DFT results

At the PBE level, CsSrCl3 (cesium strontium chloride) (P1) (under +0.75% shear between [100] and [010]) shows a calculated minimum direct band gap of 5.185 eV.
According to r²SCAN+rVV10, cubic lanthanum titanium trioxide (Pm-3m) (biaxially strained by +2.4% in the (001) plane) has a volume per atom of 12 Å³ per atom. When unstrained LaTiO3 (Pm-3m) is measured, the volume is 12.05 Å³/atom (diffraction).
At the WC level, NaLiO (P4/nmm) (biaxially strained by -0.8% in the (001) plane) shows a strain-induced change in total energy of 0.519 meV/atom and a ⟨σ_∥⟩ (tension positive) of -0.954 GPa.
At the PBEsol level, Hf2CN (R-3m) (biaxially strained by +1% in the (0001) plane) shows a DOS within ~0.2 eV of E_F of 0.232 states/eV per atom, a strain-induced change in total energy of 4.010 meV/atom and a ⟨σ_∥⟩ (tension positive) of 5.448 GPa.